With DFT (LDA), we obtain for V2AlC MAX phase (at 12 GPa) an average volume per atom of 10.9 Å^3/atom.
With MEAM (force field), we obtain for C (Fd-3m) (at 10 GPa) an average volume per atom of 5.5 Å^3/atom. Experimentally, C (Fd-3m) at ambient pressure has a volume of 5.67 Å³/atom (303 K, diffraction).